According to SevenNet-l3i5 (machine-learned potential), V2RhCoGe2 [Pmn21] (remark: doubtful: it relaxed to a cell whose proportions differ from the given one's by over 8%) has a min. optical phonon freq. at Γ (imag. as negative) of 62.22 1/cm.

At the GGA-PBEsol level, thallium vanadium sulfide [I-43m] shows an a of 7.431 Å. When Tl3VS4 (I-43m) is measured, a = 7.497 Å (cubic).

According to PBE+D3(BJ), S-site Cl (ClS) (site 1 of 4) in TaMo3S8 [P-6m2] (1 of 24 replaced) (remark: doubtful) has a N(E) within ~0.4 eV of EF of 0.137 states/eV per atom.

According to GGA-PBE, SnSi5GeC5 [Pm] has a N(E) within ~0.4 eV of EF of 0.079 states/eV per atom.

According to HSEsol, the (001) face of ScGaO3 [Pnma] (10.0 Å thick film) has an E_vac − E_VBM of 7.49 eV.

At the GGA-PBE level, a neutral Hf vacancy defect (VHf) (next to 6 S) in Hf3S4Se2 [P-3m1] (cell size N_atoms = 36) (remark: doubtful: the moment doesn't fit the electron count, so bands are partly filled on this k-mesh) shows a net μ_spin per cell of 1.876 μB and a largest on-site spin moment of 0.364 μB.

At the PBE0@PBE level, a neutral S vacancy defect (VS) in Zn4SeS3 [P-43m] (cell size N_atoms = 32) shows a computed largest gap near EF of 3.160 eV and a computed HOMO-LUMO energy gap ΔEHL of 3.160 eV.

At the PW91 level, the (110) face of rock-salt thallium monobromide [Fm-3m] (4.6 Å thick film) shows an EA of 2.31 eV.

At the SCAN level, a neutral N vacancy defect (VN) (site 1 of 3) in Sc3InN4 [Pmmm] (32 atoms per supercell, pure elements as reference) (remark: doubtful: it includes the strain energy of another functional's geometry) shows a ΔEf of 4.53 eV.

According to r2SCAN meta-GGA, Sb-site Cd (CdSb) in Hf6NiSb2 [P31m] (1 of 6 replaced) (remark: doubtful: it includes the strain energy of another functional's geometry) has a substitution energy E_sub of 2.10 eV.

At the GGA-PBEsol level, Ga2AlInO6 [R3] shows a mean clamped-ion dielectric constant of 4.247, an isotropically averaged refractive index n(λ → ∞) of 2.061 and a refractive index difference ne − no of -0.054.

According to DFT-LDA, a neutral B interstitial in Ag9InSnSb [P4mm] (24-atom cell, from the pure elements) (remark: doubtful: it includes the strain energy of another functional's geometry) has a ΔEf of 1.84 eV.

At the GGA-PBE level, the (100) surface of SrPd2As2 [I4/mmm] (6.7 Å film) shows a N(E) within ~0.2 eV of EF of 0.487 states/eV per atom.

According to GGA-PBEsol, the (10-10) face of NbMn [R-3m] (6.0 Å thick film) (remark: doubtful) has a N(E) within ~0.2 eV of EF of 1.254 states/eV per atom.

At the PET-MAD-S 1.6 (machine-learned potential) level, TiTaSi4 [F222] shows a V/N of 14.1 Å3/atom.

At the PET-OMat-S (machine-learned potential) level, a neutral Ag interstitial in Ag3In [Cmmm] (under +0.5% of biaxial strain in the (110) plane, 32-atom cell, In-rich) shows a ΔEf of 1.89 eV.

At the optB88-vdW level, vanadium(IV) selenide [P-3m1] (remark: doubtful: it includes the strain energy of another functional's geometry) shows a ΔEf of -0.70 eV/atom.

According to r2SCAN meta-GGA, SrPd2P2 [I4/mmm] has a V/N of 17.7 Å3/atom. In experiments on it, the volume is 17.48 Å³/atom (diffraction).

At the GGA-PBEsol level, MgCdCr4Se8 [F-43m] shows a V/N of 21.5 Å3/atom.

According to DFT-LDA, a 2D sheet of O1-cobalt(IV) oxide [P-3m1] (layer count 3) has a computed bandgap energy of 0.00 eV.

According to GGA-PBE, a neutral Se interstitial (Se_i) in antifluorite dilithium selenide (cell size N_atoms = 48) has a computed largest gap near EF of 2.151 eV and a computed HOMO-LUMO energy gap ΔEHL of 2.151 eV.

At the GGA-PBEsol level, the (11-20) surface of In3NPAs [P3m1] (6.0 Å film) shows a γ_surf of 0.56 J/m2.

At the DFT-LDA level, the (11-20) surface of ilmenite-type ZnGeO3 [R-3] (5.0 Å film) (remark: doubtful: it includes the strain energy of another functional's geometry) shows a γ_surf of 1.48 J/m2.

At the GGA-PBE level, the (010) face of Ta4V [Fmmm] (6.9 Å thick film) (remark: doubtful: it includes the strain energy of another functional's geometry) shows a γ_surf of 2.48 J/m2.